Calculated properties

PBE predicts that Mg8Dy (space group I4/mmm) has a calculated density of 2.75 g/cm3, an energy relative to competing phases of 3 meV/atom and a N(EF) of 0.42 per eV per atom.

r2SCAN+rVV10 gives Tl2C15F2 (space group P1) a calculated hydrostatic band-gap deformation potential (∂Eg/∂ ln V) of -0.88 eV, a pressure derivative of the band gap of 32.1 meV per GPa and a calculated direct-gap volume deformation potential aV of -0.92 eV.

PBE predicts that ZnOs2Mo (space group Fm-3m) (no spin) has a calculated density of 15.43 g/cm3, a cohesive energy of 5.90 eV atom⁻¹ and a N(EF) of 0.27 per eV per atom.

r2SCANh gives TiO2 (space group C2/m) a net magnetization of 0.00 μB per atom.

r2SCAN+rVV10 predicts that marcasite-type NiSb2 has a net magnetization of 0.00 μB per atom.

r²SCAN predicts that PdBe3B (space group P213) has a net magnetization of 0.00 μB per atom.

PBE0 predicts that NaLuC2O6 (space group C2/c) has a volume per atom of 12.0 Å3/atom.

HSE06 predicts that Au2CsAs (space group Pnma) has a calculated minimum direct band gap of 2.12 eV.

PBE predicts that CrAlSe3 (space group Pnma) has a largest site-resolved magnetic moment of 2.84 μB, a Js of 0.00 T and an energy advantage of parallel spin alignment over the best alternative arrangement of -1 meV per magnetic atom.

r2SCAN+U gives Fe2Co2Cs3O8 (space group P1) a largest site-resolved magnetic moment of 3.63 μB, a Js of 0.04 T and an energy advantage of parallel spin alignment over the best alternative arrangement of -426 meV per magnetic atom.

r²SCAN gives Cs2Mn3Se4 (space group Ibam) a formation energy from the elements of -1.24 eV atom⁻¹.

r²SCAN gives ScB4 (space group P4/mbm) a calculated band gap of 0.00 eV.

r2SCAN+U predicts that MnCuBr4 (space group P2/m) has a volume per atom of 26.6 Å3/atom.

PBE gives β-RbCrCl3 (space group C2/m) a formation energy from the elements of -1.42 eV atom⁻¹.

PBEsol+DMFT at 600 K with U = 7 eV gives Na2FeRuO4 (space group P2/m) (u: 7.0, double counting: following, kelvin: 600) a percentage of magnetic-ion-derived states at the poorer edge of the DMFT gap Eg, reported as 0 if Eg is zero or set by a wide band of 73 %.

Experiment gives Ag2SO4 (Fddd) a band gap of 3.86 eV (orthorhombic, powder, 300 K, UV-vis-NIR diffuse reflectance). r²SCAN predicts that orthorhombic Ag2SO4 (space group Fddd) has a calculated band gap of 1.69 eV.